Computed values

formula & symmetry & system & observed & method & remark & result \\
\hline
Mo1 S2 Se1 Te1 W1 & - & sheet & - & Stillinger-Weber (force field) & - & enthalpy of mixing from the two-dimensional end members WMoS3Te and WMoSe3Te of the same structure type 14.04 meV per atom \\
rhombohedral MoS2 & - & sheet, 2 ML & MoS2 (2H monolayer, P63/mmc): ionisation energy 6.02 eV (monolayer, UPS) & HSE06 & doubtful: the step to a band edge, which was taken from another method's bands, may not hold here & ionization potential 5.76 eV \\
rhombohedral Bi1 Sb1 Te3 & R3m & sheet, 3 ML & - & PBEsol+D3(BJ) & - & ionization potential 4.82 eV \\
monoclinic Ge1 O4 Sn1(001) surface & P2_1/c & d_slab = 4.9 Å & - & PBEsol & - & calculated direct band gap 1.216 eV \\
Ge2Sb2Te5 & Cm & (010) surface, 6.1 Å film & - & HSE06 & - & ionization potential 4.82 eV \\
Al3P2As & Imm2 & (100) surface, 5.9 Å film & - & PET-OMAD-S (machine-learned potential) & - & surface energy γ 0.98 J/m2 \\
M'-YTaO4 & P2/c & W-on-Ta substitution, 1/4 substitution & YTaO4 (P2/c): optical gap 5.1 eV (at an unstated temperature, from absorption and luminescence, on a powder) & PBEsol & - & calculated largest spacing between adjacent energy levels near the Fermi level 3.117 eV; calculated ε(lowest unoccupied) − ε(highest occupied) 0.165 eV \\
orthorhombic Bi1 Ca4 O1 Sb1 & Cmcm & - & - & r²SCAN & - & ΔHf -1.80 eV/atom \\
monoclinic Br1 Cl3 Ni2 & C2/m & sheet, 2 ML & - & LDA & doubtful & effective mass of electrons 1.32 m_e \\
orthorhombic Mo1 Nb2 Se8 W1 & Pmm2 & - & - & GFN1-xTB (tight binding) & doubtful: it relaxed to a cell whose proportions differ from the given one's by over 8% & N(E) within ~0.4 eV of EF 0.566 states/eV per atom \\
Mg3ZnO4 & Pm-3m & neutral Zn vacancy, 32-atom cell & - & HSE06 & - & calculated largest spacing between adjacent energy levels near the Fermi level 3.740 eV; calculated ε(lowest unoccupied) − ε(highest occupied) 0.000 eV; largest local magnetic moment (spin contribution) 0.166 Bohr magnetons \\
monoclinic In1 N4 Sc1 Y2(010) surface & C2/m & d_slab = 8.4 Å & - & PBE & - & ionization potential 3.13 eV \\
hexagonal Ge2 Pt6 Si1 & P-6 & - & - & PBEsol & - & cell volume per atom 14.9 A^3/atom \\
hexagonal Fe1 Ni1 & P-6m2 & - & Fe0.5Ni0.5 (alloy, Fm-3m): ordered moment 2.54 μB (single crystal, for Fe, 300 K, disordered, neutron scattering) & PBE & - & N(E) within ~0.2 eV of EF 0.813 states/eV per atom; average electron speed at the Fermi level 3.428 10⁵ m/s; spin polarization near the Fermi level -52.18 %; largest local magnetic moment (spin contribution) 2.424 Bohr magnetons \\
w-BN & P63mc & - & BN (phase not stated): band gap 6.0 eV & r²SCAN & - & calculated energy band gap 5.71 eV \\
InGaAl2P4 & R3m & (11-20) surface, 9.8 Å film & - & r²SCAN & doubtful: it includes the strain energy of another functional's geometry & surface energy γ 0.87 J/m2 \\
monoclinic Ga1 In5 Se6 & Cm & sheet, 2 ML & - & PBE+D3(BJ) & - & average nearest-neighbor distance ⟨dNN⟩ 2.598 angstrom; thickness excluding van der Waals radii 13.55 angstrom; average layer spacing d_avg 8.264 angstrom \\
orthorhombic Cd3 Se1 Te2(010) surface & Imm2 & d_slab = 20.6 Å & - & PBE & - & surface energy γ 0.20 J/m2 \\
rhombohedral Ga1 Te1 & R3m & sheet, 2 ML & Ga1 Te1 (C2/m): ionisation energy 4.95 eV & PBE+D3(BJ) & doubtful & ionization potential 4.88 eV \\
chalcopyrite LiInSe2(110) surface & - & d_slab = 6.3 Å & - & PBEsol & - & ionization potential 5.75 eV \\
monoclinic Al1 Ga3 Sb4 & Cm & Mg-on-Al substitution (site 1 of 2), 1/4 substitution & - & PBEsol & - & a-axis lattice constant 14.28 angstrom; lattice parameter b 8.646 angstrom; c lattice constant 10.33 angstrom; average of the 4 shortest interatomic distances from the doping site 2.739 angstrom; change in cell volume per atom 0.699 % \\
cubic AlN(110) surface & F-43m & d_slab = 10.9 Å & AlN (phase not stated): electron affinity 1.9 eV (clean surface, approximate) & PBE0@PBE & - & conduction band minimum below the vacuum level 2.41 eV \\
trigonal Ge5 Sn1 & P3m1 & Ga-on-Sn substitution, 1/4 substitution & - & LDA & - & substitution energy -0.28 eV \\
R8 Si & - & - & Si (Fd-3m): volume 20.02 Å³/atom (298 K, diffraction) & PET-OMAD-S (machine-learned potential) & - & cell volume per atom 17.6 A^3/atom \\